{"formula": "Mg3Cd2ZnTe6", "sg": "P-4m2", "case": "uniaxial strain ∥ [001]: +1.5%", "xc": "HSE06 hybrid DFT", "volume per atom [Å³ per atom]": 33.5}
{"formula": "Y4PtAl3", "sg": "Pmm2", "case": "(010) in-plane biaxial strain of -4.5%", "xc": "DFT (PBEsol)", "volume per atom [Å³ per atom]": 22.1}
{"formula": "Au15AgSn4", "sg": "P4/mmm", "case": "keeping the Pd15AgSn4 lattice", "xc": "DFT (PBEsol)", "DOS within ~0.4 eV of E_F [states/eV per atom]": 0.317}
{"formula": "Ru2NiPdSi2", "sg": "P4/mmm", "xc": "HSE06 hybrid DFT", "volume per atom [Å³ per atom]": 12.7}
{"formula": "Ce2Ru2Al2C", "sg": "C2/m", "case": "uniaxial strain ∥ [100]: -1%", "xc": "HSEsol", "DOS within ~0.2 eV of E_F [states/eV per atom]": 0.458, "spin polarisation in the vicinity of the Fermi level [%]": 0.44, "maximum local spin moment [μB]": 0.940}
{"formula": "VRuCoAg", "sg": "Pmmm", "xc": "DFT (PBEsol)", "remark": "doubtful", "B_0 [GPa]": 221}
{"formula": "CrPt", "sg": "P4/mmm", "case": "-1% uniaxial strain along [001]", "xc": "r2SCAN+SOC", "net magnetization [μB/atom]": 0.00}
{"formula": "zinc-blende InN", "case": "P = 10 GPa", "xc": "optB86b-vdW", "volume per atom [Å³ per atom]": 14.8, "experiment": "InN (P63mc) at ambient pressure: volume 15.39 Å³/atom (diffraction)"}
{"formula": "NbCoNi2Al4", "sg": "P4/mmm", "xc": "HSE06 hybrid DFT", "remark": "doubtful: it includes the strain energy of another functional's geometry", "enthalpy of formation [eV/atom]": -0.53}
{"formula": "TaNbB4", "sg": "Cmmm", "xc": "HSE06 hybrid DFT", "DOS within ~0.4 eV of E_F [states/eV per atom]": 0.270}
{"formula": "Pt4Cu3", "sg": "I4/mmm", "xc": "r2SCAN meta-GGA", "volume per atom [Å³ per atom]": 13.7}
{"formula": "La5Y3Sb8", "sg": "R-3m", "case": "+1.5% biaxial strain in the (0001) plane", "xc": "r2SCAN meta-GGA", "ε_zz (z normal to the (0001) plane) [%]": -1.363}
{"formula": "RbMnSb", "sg": "P4/nmm", "xc": "rev-vdW-DF2", "net magnetization [μB/atom]": 0.00}
{"formula": "Ba2SrGaO", "sg": "P4/mmm", "xc": "DFT (PBEsol)", "wavenumber of the lowest-lying optical phonon at the Brillouin zone centre (negative if imaginary) [cm⁻¹]": 39.31}
{"formula": "KGeP", "sg": "R3m", "xc": "RPA@r2SCAN", "enthalpy of formation [eV/atom]": -0.36}
{"formula": "Fe2PtB2", "sg": "P4/mbm", "xc": "DFT (PBEsol)", "remark": "without LO-TO splitting", "ω_max(Γ) [cm⁻¹]": 694}
{"formula": "C18H10Br2N2O4", "sg": "P21/c", "xc": "r2SCAN+rVV10", "volume per atom [Å³ per atom]": 10.9, "experiment": "volume 11.87 Å³/atom (293 K, diffraction)"}
{"formula": "GeSSe", "sg": "Ima2", "xc": "optB88-vdW", "computed band gap E_g [eV]": 1.05}
{"formula": "Mn6Te5S", "sg": "R3", "xc": "PBEsol+DMFT", "maximum PM-phase persistent d-shell moment [μB]": 4.776, "largest instantaneous d-shell magnetic moment [μB]": 4.799}
{"formula": "Sc6S2Se2Te5", "sg": "C2/m", "case": "at 0.5 GPa", "xc": "DFT-LDA", "computed E_g (direct) [eV]": 0.645}
{"formula": "Sc4CAs2", "sg": "I4/mmm", "xc": "HSEsol", "DOS within ~0.2 eV of E_F [states/eV per atom]": 0.638}
{"formula": "YLuIn2O6", "sg": "P-3m1", "xc": "DFT (PBEsol)", "enthalpy of formation [eV/atom]": -2.60}
{"formula": "CoCuAl2", "sg": "I4/mmm", "case": "uniaxial strain ∥ [110]: -1%", "xc": "r2SCAN meta-GGA", "average strain perpendicular to the loading direction [%]": 0.373}
{"formula": "BaLa5Te8", "sg": "I-4", "xc": "SevenNet-0 (machine-learned potential)", "VRH shear modulus G [GPa]": 16.72, "Hill-averaged Young's modulus [GPa]": 44.40, "elastic constant C11 [GPa]": 73.04, "elastic constant C12 [GPa]": 26.27, "elastic constant C13 [GPa]": 27.08, "elastic constant C33 [GPa]": 81.17}